Calculated properties

intermetallic Co3Pd2 in C2/m, #12 was studied in DFT (PBEsol), where its crystal density equals 10.58 g/cm3, its mean nearest-neighbour distance equals 2.493 Å, its unit-cell parameter a equals 8.171 Å, its b lattice parameter equals 3.657 Å, its c-axis lattice parameter equals 5.739 Å and its β (conventional cell) equals 134.5 degrees. Within DFT (PBEsol), intermetallic MnZn in Pm-3m, #221 is found to have a crystal density of 7.858 g/cm3, a mean nearest-neighbour distance of 2.547 Å, a unit-cell parameter a of 2.940 Å and a Mn-site bond length averaged over the 8 nearest neighbours of 2.547 Å. Experiment gives it a = 3.07 Å (diffraction). Within DFT (PBEsol), Al6P5As in P3m1, #156 is found to have a crystal density of 2.601 g/cm3, a mean nearest-neighbour distance of 2.374 Å, a unit-cell parameter a of 3.892 Å, a c-axis lattice parameter of 19.06 Å and an Al-site bond length averaged over the 4 nearest neighbours of 2.383 Å. Within rev-vdW-DF2, Pb2SiC in P-6m2 is found to have a crystal density of 6.828 g/cm3, a mean nearest-neighbour distance of 2.761 Å, a unit-cell parameter a of 4.833 Å, a c-axis lattice parameter of 5.465 Å and a Pb-site bond length averaged over the 3 nearest neighbours of 2.771 Å.